Calculated properties

At the DFT-PBE level, LaFePtSn2 in I-4m2, no. 119 shows a theoretical band gap of 0.0 eV.
According to rSCAN, wurtzite InP (+2% biaxial strain in the (0001) plane) has an energy relative to the unstrained cell of 9.215 meV/atom and a mean in-plane stress, positive in tension of 2.808 GPa.
At the HSEsol level, YFeO3 in P6_3/mmc, no. 194 (spins ferromagnetic) shows a theoretical band gap of 2.0 eV. As measured, YFeO3 (Pnma) has a band gap of 2.58 eV.
At the PET-OMat-S+D3(BJ) (machine-learned potential) level, 2H-WSe2 shows a volume of 20 Å³ per atom. Experiment gives WSe2 (P63/mmc) a volume of 20.26 Å³/atom (diffraction).
At the RPBE level, trigonal LiNbO3 shows a volume of 11 Å³ per atom. In the lab, it shows a volume of 10.62 Å³/atom (diffraction).
At the PET-OMat-S (machine-learned potential) level, GaIn5P3As3 in P3m1, no. 156 (remark: without LO-TO splitting) shows a highest zone-center phonon of 313 cm⁻¹.
According to r2SCAN+D3(BJ), Sn2Mo2S3Te5 in Pm, no. 6 has a formation energy of -0.3 eV per atom.
At the PBE+D3(BJ) level, MgO in Fm-3m shows a volume of 9 Å³ per atom. In the lab, it shows a volume of 9.34 Å³/atom (diffraction).
According to DFT-r2SCAN, Y3CF5 in P-62m, no. 189 has a lattice constant a of 6.542 Å, a lattice constant c of 3.503 Å, a density of 4.780 g/cm³, a mean distance to the nearest neighbour of 2.273 Å, a shortest distance from Y to its first shell of neighbours of 2.205 Å and a longest distance from Y to its first shell of neighbours of 2.304 Å.
According to DFT-PBE, TiVSi2 in Cmmm (at 4 GPa) (remark: doubtful) has a mean Fermi velocity of 3.330 10⁵ m/s.
According to HSE06@PBE, a two-dimensional crystal of InGaSe2 (-1% uniaxial strain along a shortest lattice vector) (remark: doubtful) has an ionization energy of 6.5 eV.
At the DFT-PBE level, Sr2OI2 in Cmmm, no. 65 shows a volume of 32 Å³ per atom. When Sr2OI2 (Ibam) is measured, the volume is 31.09 Å³/atom (173 K, diffraction).
At the RPBE level, WMoC in Pnc2, no. 30 (+2% uniaxial strain along [100]) shows a density of states within about 0.4 eV of the Fermi level of 0.530 states/eV per atom.
At the DFT-PBEsol level, Ga4Al4As7Sb in Pm, no. 6 shows a formation energy of -0.3 eV per atom.
At the revTPSS level, Mg3SiGe2N6 in C2/m (remark: doubtful) shows a hole mass (harmonic mean over directions) of 0.691 m_e.
At the DFT-PBE level, GaN shows a bulk modulus of 170 GPa. Experimentally, GaN (P63mc) has a bulk modulus of 188 GPa (hexagonal).